First-principles data

LaLuF6 (space group P-6, #174) | r2SCAN | V/N: 14.5 Å³/atom
Ti2Si2N5 (space group P-3m1, #164) | r2SCAN+rVV10 | V/N: 10.5 Å³/atom
Ga2BAs3O12 (space group C2, #5) | HSE06 | V/N: 14.7 Å³/atom
Bi2TeO6 (space group Cmce, #64) | HSE06 | V/N: 13.4 Å³/atom
IrI3F2 (space group P2/m, #10), no spin | rev-vdW-DF2 | V/N: 25.2 Å³/atom
Ag3(SeO4)Cl (space group P-43m) | r2SCAN | V/N: 16.4 Å³/atom
delafossite CuBO2 | r2SCAN+rVV10 | V/N: 7.5 Å³/atom
skutterudite RhAs3 | r2SCAN | V/N: 19.2 Å³/atom; vs experiment: volume = 18.86 Å³/atom (diffraction)
Li2PtGe (space group F-43m, #216) | r2SCAN | V/N: 13.5 Å³/atom
Ca3Ga2TiO8 (space group Pc, #7) | r2SCAN | V/N: 11.8 Å³/atom
Pd2Bi2Sb (space group R3m, #160) | r2SCAN | V/N: 24.9 Å³/atom
KBa7 (space group Im-3m, #229) | r2SCAN | V/N: 66.4 Å³/atom
ordered Rb0.5Na0.5IO3 (space group R3, #146) | r2SCAN | V/N: 17.7 Å³/atom
La2O2(SO4) (space group C2/c, #15) | r2SCAN+rVV10 | V/N: 13.6 Å³/atom
Ba5Hf3Sb2O15 (space group P4/nmm), no spin | r2SCAN | V/N: 14.9 Å³/atom
Sn3OsWO4 (space group R3m, #160) | r2SCAN+rVV10 | V/N: 16.7 Å³/atom
Ca3NiPd (space group C2/m) | r2SCAN | V/N: 25.5 Å³/atom
Cs4Ta3SbF24 (space group R-3) | r2SCAN | V/N: 19.2 Å³/atom
PbTeF6 (space group Fdd2) | r2SCAN | V/N: 15.2 Å³/atom
(H3O)2SnCl6 (space group P321, #150) | r2SCAN+rVV10 | V/N: 16.1 Å³/atom
Cs2LuCuBr6 (space group Fm-3m, #225) | r2SCAN | V/N: 32.3 Å³/atom
Li5BiO5 (space group P-1, #2) | HSE06 | V/N: 10.4 Å³/atom; vs experiment: Li5BiO5 (Cm): volume = 10.52 Å³/atom (diffraction)
LiZn2 (space group Cmcm, #63) | r2SCAN | V/N: 13.7 Å³/atom
beta-GaS | r2SCAN | V/N: 22.5 Å³/atom; vs experiment: volume = 21.57 Å³/atom (diffraction)